DFT results

ordered In0.75Ga0.25P0.75As0.25 (space group Pm), P = 6 GPa | r²SCAN | theoretical VBM–CBM gap: 1.27 eV
alpha-MoTe2, under biaxial strain of +1% in the (0001) plane | rev-vdW-DF2 | theoretical VBM–CBM gap: 0.67 eV [measured: unstrained MoTe2 (2H, P63/mmc): band gap 0.88 eV (300 K, infrared measurement at ambient conditions)]
K2SF4Cl2 (space group I4/m) | HSE | theoretical VBM–CBM gap: 3.01 eV
ZrCo2Ge (space group Immm) | HISS | theoretical VBM–CBM gap: 0.00 eV
Cu2InAuSn2 (space group P-4m2) | BEEF-vdW | theoretical VBM–CBM gap: 0.00 eV
Y2Sc2CSb2 (space group I4/mmm) | OFR2 | theoretical VBM–CBM gap: 0.00 eV
TaAu3 (space group P4/nmm) | r²SCAN | theoretical VBM–CBM gap: 0.00 eV
Mg2ZnAs2 (space group P3m1) | HSE | theoretical VBM–CBM gap: 1.13 eV